{"formula": "monoclinic BaRuO4", "sg": "P2_1/c", "xc": "DFT-HSE06", "theoretical widest band gap in the vicinity of the Fermi level [eV]": 2.248, "theoretical energy separation between the highest filled and lowest empty states [eV]": 2.248, "highest spin magnetic moment among all atomic sites [Bohr magnetons]": 0.942}
{"formula": "cubic perovskite CsSrF3", "case": "scandium-on-strontium substitution (Sc_{Sr}), 1 out of 8", "xc": "DD-r2SCANH", "remark": "doubtful: the run may have ended in a false, metastable or unconverged electronic or spin state", "theoretical widest band gap in the vicinity of the Fermi level [eV]": 9.685, "total spin magnetic moment of the cell [Bohr magnetons]": 1, "highest spin magnetic moment among all atomic sites [Bohr magnetons]": 0.024}
{"formula": "ZrS3", "sg": "P21/m", "case": "sheet, 1 layer", "xc": "r2SCAN+D3(BJ)", "average nearest-neighbor distance [Å]": 2.333, "thickness d from the bottommost to the topmost atom [Å]": 5.909, "length of lattice vector a [Å]": 3.632, "lattice parameter b [Å]": 5.145}
{"formula": "rhombohedral MgY2Ni9", "sg": "R3m", "xc": "DFT-HSE06", "net spin moment [μ_B/atom]": 0.28}
{"formula": "rhombohedral SmTlSe2", "sg": "R-3m", "xc": "DFT-HSE06", "theoretical VBM–CBM gap [eV]": 0.00}
{"formula": "tetragonal Rb2Li2STe", "sg": "P4mm", "xc": "PET-OMat-S (machine-learned potential)", "stiffness matrix element C44 [GPa]": 10.81, "Voigt-Reuss-Hill Poisson ratio ν_VRH": 0.247, "vL (polycrystal) [km/s]": 3.334, "polycrystalline transverse sound velocity [km/s]": 1.933, "θD^el [K]": 209.2}
{"formula": "monoclinic MgHg3SeTe3", "sg": "Cm", "xc": "DFT-r2SCAN", "mean atomic volume [Å^3/atom]": 33.2}
{"formula": "hexagonal GaTe", "sg": "P6_3/mmc", "case": "scandium-on-gallium substitution (Sc_{Ga}), 1 out of 16", "xc": "DFT-HSE06", "theoretical widest band gap in the vicinity of the Fermi level [eV]": 0.905, "theoretical energy separation between the highest filled and lowest empty states [eV]": 0.905, "experiment": "GaTe (P63/mmc): smallest direct gap 1.45 eV (film, optical transmission)"}
{"formula": "SnSb2Te4", "sg": "R-3m", "case": "Re dopant on a Sn site, 1 of 4 replaced", "xc": "r2SCAN+rVV10", "theoretical energy separation between the highest filled and lowest empty states [eV]": 0.000}
{"formula": "tetragonal Ca4Sn2N", "sg": "I4_1/amd", "case": "(001) facet, 14.3 Å slab", "xc": "DFT-r2SCAN", "WF [eV]": 3.88}
{"formula": "monoclinic Nb8W2Mo", "sg": "C2/m", "xc": "MACE-MPA-0 (machine-learned potential)", "bulk modulus K [GPa]": 214}
{"formula": "tetragonal V5MoMn4", "sg": "P4/mmm", "xc": "MACE-MPA-0 (machine-learned potential)", "formation energy per atom [eV/atom]": -0.25}
{"formula": "monoclinic CdSnGeO5", "sg": "C2/c", "case": "neutral tin vacancy (V_{Sn}), calculated in a cell of 32 atoms", "xc": "r2SCAN+rVV10", "total spin magnetic moment of the cell [Bohr magnetons]": 4, "highest spin magnetic moment among all atomic sites [Bohr magnetons]": 0.909}
{"formula": "trigonal In3As2Sb", "sg": "P-3m1", "case": "neutral indium vacancy (V_{In}) (next to 6 As), 24-atom cell, chemical potentials of the pure elements", "xc": "MS-PBEl", "remark": "doubtful: it includes the strain energy of another functional's geometry", "formation energy [eV]": 1.37}
{"formula": "K3Ta2PbO9", "sg": "P-3m1", "case": "neutral K vacancy (site 2 of 2), 30-atom cell, from the pure elements", "xc": "DFT-HSE06", "remark": "doubtful: it includes the strain energy of another functional's geometry", "formation energy [eV]": 5.55}
{"formula": "rhombohedral Ta3V3RhNi", "sg": "R3", "xc": "AM05", "theoretical VBM–CBM gap [eV]": 0.00}
{"formula": "orthorhombic V2Ru2Ga", "sg": "Cmcm", "case": "(001) facet, 8.3 Å slab", "xc": "DFT-PBEsol", "density of states within about 0.2 eV of the Fermi energy [states/eV per atom]": 0.891}
{"formula": "monoclinic Pd3Au2Al", "sg": "C2/m", "case": "neutral gold vacancy (V_{Au}) (site 3 of 3), calculated in a cell of 36 atoms", "xc": "DFT-HSE06", "density of states within about 0.4 eV of the Fermi energy [states/eV per atom]": 0.225}
{"formula": "CaZnO2", "sg": "P3121", "case": "Ga substituting for Zn, 1 in 9", "xc": "DFT-HSE06", "theoretical widest band gap in the vicinity of the Fermi level [eV]": 3.649, "theoretical energy separation between the highest filled and lowest empty states [eV]": 0.000}
{"formula": "InGaAl8As4Sb6", "sg": "Pm", "xc": "mTASK", "hole effective mass (harmonic mean over directions) [m0]": 0.231, "median ħω of optical transitions [eV]": 5.232}
{"formula": "tetragonal Ni5InTe", "sg": "P4/mmm", "case": "neutral nickel on the tellurium site (Ni_{Te}), 28-atom cell, chemical potentials of the pure elements", "xc": "PET-OMat-S (machine-learned potential)", "formation energy [eV]": 2.01}
{"formula": "Mg4Zn3", "sg": "R-3", "case": "neutral Mg vacancy (next to 2 Mg and 6 Zn), 28-atom cell", "xc": "DFT-r2SCAN", "average outward breathing displacement of the defect's nearest neighbours [Å]": -0.412, "largest displacement of a host atom [Å]": 0.491}
{"formula": "cubic NaRaIrH6", "sg": "F-43m", "case": "(110) facet, 5.6 Å slab", "xc": "DFT-PBEsol", "CBM depth below vacuum [eV]": 1.23}
{"formula": "rhombohedral CaY3In8", "sg": "R3m", "xc": "mBEEF", "density of states within about 0.4 eV of the Fermi energy [states/eV per atom]": 0.518}
{"formula": "CrP2", "case": "(100) film, approx. thickness 7 Å, Mo instead of the outermost Cr", "xc": "PBEsol+DMFT", "maximum PM-phase persistent d-shell moment [Bohr magnetons]": 0.217, "largest instantaneous d-shell magnetic moment [Bohr magnetons]": 1.839, "quasiparticle mass enhancement": 1.155}
{"formula": "tetragonal BaAgBi", "sg": "P4/nmm", "case": "cadmium-on-silver substitution (Cd_{Ag}), 1 out of 8", "xc": "DFT-HSE06", "theoretical energy separation between the highest filled and lowest empty states [eV]": 0.000}
{"formula": "monoclinic NbW2Mo8", "sg": "C2/m", "xc": "vdW-DF2", "theoretical VBM–CBM gap [eV]": 0.00}
{"formula": "tetragonal V8Sn", "sg": "I4/mmm", "case": "(101) facet, 8.6 Å slab", "xc": "DFT-PBEsol", "density of states within about 0.2 eV of the Fermi energy [states/eV per atom]": 1.170}
{"formula": "rhombohedral Ta3W3Mo", "sg": "R3m", "case": "(11-20) facet, 6.8 Å slab", "xc": "DFT-HSE06", "density of states within about 0.2 eV of the Fermi energy [states/eV per atom]": 0.685}
{"formula": "tetragonal SnHg3Se4", "sg": "I-42m", "xc": "DFT-HSE06", "theoretical VBM–CBM gap [eV]": 0.74}
{"formula": "cubic CoGaGe", "sg": "F-43m", "case": "(110) facet, 5.9 Å slab", "xc": "DFT-PBEsol", "remark": "doubtful", "density of states within about 0.2 eV of the Fermi energy [states/eV per atom]": 0.875}
{"formula": "hexagonal Ba4Rh2AuZn", "sg": "P-6m2", "case": "(11-20) facet, 11.3 Å slab", "xc": "DFT (LDA)", "density of states within about 0.2 eV of the Fermi energy [states/eV per atom]": 0.626}